Computed values

formula	symmetry	system	method	remark	result	experimental value
hexagonal tantalum disilicide	-	-	GGA-PBEsol	-	atomic volume 14.3 Å³ per atom	volume = 14.47 Å³/atom (diffraction)
Ba1 F1 P1 Zn1	P4/nmm	(100)-oriented surface, slab thickness = 6.3 Å	PET-MAD-S 1.6+D3(BJ) (machine-learned potential)	-	γ_surf 0.91 J/m2	-
Al1 As1 Ga1 N1	Pmm2	substitutional Si on the N site, substitution level 1/8	r²SCAN	-	ΔE_sub 1.60 eV	-
NbW3S7Se	P3m1	neutral S vacancy (site 7 of 7), 36-atom cell	rev-vdW-DF2	doubtful: the average over energy may be far from the value at the Fermi level itself, and can even change the other way	density of states within about 0.4 eV of the Fermi energy 0.210 states/eV per atom	-
aluminum nitride	-	two-dimensional (2D) nanosheet	HSE	-	electron affinity χ 2.02 eV	-
ScGa2AlN4	P3m1	Mg substituting for Sc, 1 in 4	GGA-PBE	doubtful: the moment doesn't fit the electron count, so bands are partly filled on this k-mesh	net magnetic moment of the simulation cell (spin only) 0.750 Bohr magnetons; maximum local spin moment 0.111 Bohr magnetons	-
Mg8 O5 S3	C2	-	LDA	-	average distance between O and its 4 nearest neighbours 2.023 Å; average distance between S and its 4 nearest neighbours 2.332 Å	-
InGa2AlO6	Cm	neutral Li interstitial, 30-atom cell, from the pure elements	MACE-MPA-0 (machine-learned potential)	-	formation enthalpy -0.64 eV	-
Cu2 Ge1 Te4 Zn1	I-42m	substitutional Ga on the Zn site, substitution level 1/4	r²SCAN	-	theoretical highest occupied to lowest unoccupied eigenvalue gap 0.000 eV	-
Heusler TiCo2Sn	Fm-3m	(110)-oriented surface, slab thickness = 4.3 Å	GGA-PBE	-	γ_surf 1.53 J/m2	-
TiCuAl	P3m1	neutral Ti vacancy, 27-atom cell, from the pure elements	GGA-PBE	-	formation enthalpy 1.77 eV	-
ZrTiN2	R-3m	(11-20) surface, 9.3 Å film	PET-OMat-S (machine-learned potential)	-	γ_surf 2.34 J/m2	-